{"compound": "La2Pd4GaAl3", "space_group": "P-4m2", "system": "uniaxially strained by -2.4% along [001]", "method": "HSE06", "remark": "doubtful", "energy relative to the unstrained cell [meV/atom]": 2.777}
{"compound": "BaIr2Ga5", "space_group": "Immm", "system": "using the BaNi2Ga5 cell parameters", "method": "HSE06", "density of states within about 0.2 eV of the Fermi level [states/eV per atom]": 0.349}
{"compound": "In2STe2", "space_group": "Imm2", "method": "HSE06", "volume [Å³/atom]": 34.3}
{"compound": "ScSeCl7", "space_group": "P1", "method": "GW (G₀W₀@r2SCAN)", "theoretical smallest direct gap [eV]": 5.436}
{"compound": "Mg3ZnPb2S4Se2", "space_group": "P1", "system": "-0.75% biaxial strain in the (001) plane", "method": "HSE06", "lattice constant a [Å]": 6.405, "lattice constant b [Å]": 7.401, "lattice constant c [Å]": 7.617, "density [g/cm³]": 4.405, "mean distance to the nearest neighbour [Å]": 2.494, "shortest distance from Mg to its first shell of neighbours [Å]": 2.412}
{"compound": "Ca3Au2Zn2Sb4", "space_group": "P-3m1", "system": "-2.4% biaxial strain in the (0001) plane", "method": "r2SCAN", "density of states within about 0.4 eV of the Fermi level [states/eV per atom]": 0.151, "energy relative to the unstrained cell [meV/atom]": 15.25, "mean in-plane stress, positive in tension [GPa]": -3.997}
{"compound": "CaRuCuSi2", "space_group": "I-4m2", "system": "under biaxial strain of -1.5% in the (001) plane, other dimensions fixed", "method": "OFR2", "density of states within about 0.2 eV of the Fermi level [states/eV per atom]": 0.536, "mean in-plane stress, positive in tension [GPa]": -3.988}
{"compound": "VIrGe", "space_group": "P-42m", "system": "using the TaIrGe cell parameters", "method": "r2SCAN", "mean distance to the nearest neighbour [Å]": 2.583, "mean distance from the V site to its first shell of neighbours [Å]": 2.702}
{"compound": "Na2IrF6", "space_group": "P-31m", "system": "at 5 GPa", "method": "HISS", "volume [Å³/atom]": 12.3}
{"compound": "W3S2Se2Te2", "space_group": "P3m1", "system": "at a pressure of 1 GPa", "method": "rev-vdW-DF2", "volume [Å³/atom]": 21.3}
{"compound": "C4H9Cl2F3O3PSeSb", "space_group": "P2_1/c", "system": "using the C4H9Cl2F3O3PSSb cell parameters", "method": "HSE06+D3(BJ)", "mean electron mass [m_e]": 1.78}
{"compound": "magnesium pyrovanadate", "space_group": "P-1", "system": "uniaxially strained by +0.5% along [010]", "observed": "unstrained Mg2V2O7 (P-1): volume = 12.13 Å³/atom (diffraction)", "method": "SevenNet-0 (machine-learned potential)", "volume [Å³/atom]": 12.7}